Ni3PdGe2Si2 (space group Pm), +2.4% isotropic strain within the (100) plane by LDA (remark: doubtful) -> strain energy per atom 11.43 meV per atom
trigonal Te (space group P3121) by MACE-MPA-0 (machine-learned potential) (remark: doubtful: it relaxed to a cell whose proportions differ from the given one's by over 8%) -> Voigt–Reuss–Hill shear modulus 10.02 GPa, E_Hill 27.84 GPa, C11 73.74 GPa, C12 25.80 GPa, C44 5.08 GPa, νH 0.389 [lab value: shear modulus = 15.5 GPa (trigonal, polycrystal, 293 K), Young's modulus = 42 GPa (hexagonal), C11 = 32.7 GPa (trigonal, single crystal), C12 = 9 GPa (single crystal, 293 K, ultrasonic), C44 = 32.7 GPa (single crystal), Poisson's ratio = 0.33 (hexagonal)]
InGaO3 (space group Cm) by SevenNet-l3i5+D3(BJ) (machine-learned potential) -> volume 12 Å^3/atom [lab value: InGaO3 (P63/mmc): volume = 11.42 Å³/atom (diffraction)]
lead zirconate titanate 50/50 (space group R3m) by PBE (remark: doubtful: it includes the strain energy of another functional's geometry) -> structural energy difference relative to the Pmm2 form 3.92 meV per atom
Zn3HgS2Se2 (space group P3m1) by PBE+D4 -> harmonic mean of the directional hole effective masses 0.245 m₀, Voigt–Reuss–Hill shear modulus 23.64 GPa, E_Hill 63.07 GPa, C11 94.07 GPa, C12 49.26 GPa
hexagonal cadmium(II) telluride by PET-OMAD-S (machine-learned potential) -> Voigt–Reuss–Hill shear modulus 13.06 GPa, E_Hill 35.38 GPa, C11 57.73 GPa, C12 33.81 GPa, C13 28.13 GPa, C33 69.25 GPa [lab value: CdTe (F-43m): shear modulus = 14.2 GPa, Young's modulus = 38.4 GPa]
VNbTaZrC4 (space group R3m), +1% isotropic strain within the (0001) plane by PBEsol -> relative change in the (0001) interplanar spacing -0.692 %
copper(II) oxide (space group P42/mnm) by PBEsol -> theoretical density 5.663 g/cc, mean distance to the closest neighbouring atom 1.898 Å, lattice parameter along the a axis 5.595 Å, c 2.981 Å, Cu-site bond length averaged over the 4 nearest neighbours 1.932 Å [lab value: CuO (tenorite, C2/c): density = 6450 kg/m³]
ZnNaHCl2 (space group Pmmm), external pressure of 10 GPa by PBE -> harmonic mean of the directional hole effective masses 1.020 m₀
AlGa5N6 (space group R3) by r²SCAN+D3(BJ) -> theoretical minimum direct band gap 2.872 eV
SnMoSe4, freestanding sheet by PW91 -> D(E) averaged from about 0.2 eV below to about 0.2 eV above EF 0.554 states/eV per atom
AgAuPt2 (space group P2/m), -1.5% isotropic strain within the (001) plane by PBE -> D(E) averaged from about 0.2 eV below to about 0.2 eV above EF 0.481 states/eV per atom, strain energy per atom 7.789 meV per atom, average in-plane normal stress (+ tensile, − compressive) -5.293 GPa
VZr2CN2 (space group P-3m1) by SCAN (remark: doubtful) -> D(E) averaged from about 0.2 eV below to about 0.2 eV above EF 0.434 states/eV per atom
MoTa (space group Cmmm) by r2SCAN -> aggregate shear-wave velocity VS 2.332 km s⁻¹, elastic Debye temperature θD 305.8 K
ZnAl3 (space group Pm-3m) by SevenNet-l3i5 (machine-learned potential) -> volume 16 Å^3/atom
rhombohedral potassium niobium oxide, uniaxially strained by +1% along [11-20] by PBEsol -> average electron effective mass 0.54 m₀
Hf2SnCaO6 (space group P4/mmm) by SevenNet-l3i5 (machine-learned potential) -> formation energy per atom -2.8 eV/atom
ScTaO4 (space group Cmc21) by PBEsol (remark: doubtful) -> harmonic mean of the directional hole effective masses 1.453 m₀
BaBrI (space group F-43m), external pressure of 2 GPa by MACE-MPA-0+D3(BJ) (machine-learned potential) -> lowest q = 0 optical phonon frequency ν_opt (minus sign if imaginary) 95.38 cm-1
Be2MgAs2 (space group P-3m1) by LDA (remark: without LO-TO splitting) -> maximum zone-center phonon frequency (no LO-TO splitting) 487 cm-1
TaMoS3Se (space group P3m1) by PBE+D3(BJ) -> formation energy per atom -1.0 eV/atom
NbFeCaSrO6 (space group F-43m) by SCAN -> D(E) averaged from about 0.2 eV below to about 0.2 eV above EF 0.386 states/eV per atom, DOS spin polarization near EF -100 %, max. atomic spin moment ms 0.904 μB
GeGaSbTe4, freestanding sheet by PBE (remark: doubtful) -> electron affinity χ 5.0 eV
AlGa4InN6 (space group P3m1) by revPBE -> theoretical band-gap energy 1.1 eV